Ge6STe5 (space group P1, #1), Cu-on-Ge substitution (CuGe) (site 4 of 6), 1 in 12
functional: DFT (PBEsol)
calculated largest gap near E_F: 0.283 eV
calculated occupied-unoccupied gap: 0.000 eV

NbTaO5 (space group P21/m, #11), P-on-O substitution (PO) (next to 1 Nb and 1 Ta), 1 in 20
functional: HSEsol
calculated largest gap near E_F: 1.753 eV
calculated occupied-unoccupied gap: 1.753 eV
total spin moment m_s of the cell: 1 μB
largest atomic spin magnetic moment: 0.430 μB

RuTe2 (space group Pa-3)
functional: DFT (r2SCAN)
calculated largest gap near E_F: 0.316 eV
calculated occupied-unoccupied gap: 0.316 eV
experiment: band gap = 0.39 eV (single crystal, optical absorption)

Al3As2Sb (space group I-4m2, #119)
functional: r2SCAN+D4
calculated largest gap near E_F: 1.488 eV
calculated occupied-unoccupied gap: 1.488 eV

Hf2GeSiO8 (space group I-4, #82)
functional: HSE06@PBE
calculated largest gap near E_F: 6.571 eV
calculated occupied-unoccupied gap: 6.571 eV

MgP2Mo2O10 (space group P1), neutral P vacancy (site 1 of 2), 30-atom cell
functional: HSE06@PBE
calculated largest gap near E_F: 2.469 eV
calculated occupied-unoccupied gap: 1.061 eV
total spin moment m_s of the cell: 3 μB
largest atomic spin magnetic moment: 0.788 μB

Ga2PAs (space group P3m1, #156), In-on-Ga substitution (InGa) (site 1 of 6), 1 in 18
functional: r2SCAN+D3(BJ)
calculated largest gap near E_F: 0.988 eV
calculated occupied-unoccupied gap: 0.988 eV
experiment: undoped Ga2PAs (alloy, F-43m): band gap = 2.0 eV (300 K)

Al2SeS (space group Pmn21)
functional: hybrid DFT (HSE06)
calculated largest gap near E_F: 2.519 eV
calculated occupied-unoccupied gap: 2.519 eV